PBEsol+DMFT predicts that FeNZr$_{2}$ (P6$_{3}$/mmc, hexagonal) has a calculated band gap E$_{g}$ of 0.00 eV.
HSE06+D3(BJ) gives CoSnBi (R-3m) a calculated band gap E$_{g}$ of 0.00 eV.
rVV10 gives C$_{4}$H$_{10}$Se (P1, triclinic) (with the lattice vectors of C$_{4}$H$_{10}$S) a calculated band gap E$_{g}$ of 3.04 eV.
r²SCAN0 predicts that α-CsO$_{4}$Re has a calculated band gap E$_{g}$ of 6.78 eV.
WC predicts that Hg$_{4}$Se$_{5}$Sn (R-3m, rhombohedral) has a calculated band gap E$_{g}$ of 0.00 eV.
HSE06+D3 gives orthorhombic S$_{2}$Si (biaxially strained by -1.5% in the (010) plane) a calculated band gap E$_{g}$ of 4.00 eV.
HSE06+D3 gives beta-InSe (uniaxial [0001] strain of +2%, laterally clamped) a calculated band gap E$_{g}$ of 1.39 eV. Measurements on InSe (P63/mmc) find a band gap of 1.34 eV (as the energy of the lowest free exciton, at 17 K, by optical absorption, on a single crystal).
DFT-HSE06 gives ordered Na$_{0.25}$Li$_{0.75}$AuBr$_{2}$ (R-3m, rhombohedral) (+2.4% (0001) biaxial strain, out-of-plane dimension fixed) a calculated band gap E$_{g}$ of 4.02 eV.